DFT results

With PBE0, we obtain for LuNiSi₃ in Cmmm a lattice parameter along the a axis of 3.875 Å, a unit cell dimension b of 20.751 Å and a c of 3.882 Å.
With r2SCAN+rVV10, we obtain for disodium sulfite in P3̄ an energy required to separate the solid into free neutral atoms of 4.17 eV atom⁻¹. Measurements on it find a cohesive energy of 2364 kJ/mol (enthalpy of atomisation at 298 K).
With optB88-vdW, we obtain for CsCl-type ZrIr a cell volume per atom of 18.0 Å³/atom. As measured, it has a volume of 18.26 Å³/atom (diffraction).
Calculations on Ag₂GeS₃ in Cmc2₁ with HSE06+D3 yield a calculated band gap of 1.77 eV. Experiment gives it a band gap of 2.04 eV (powder, UV-vis diffuse reflectance).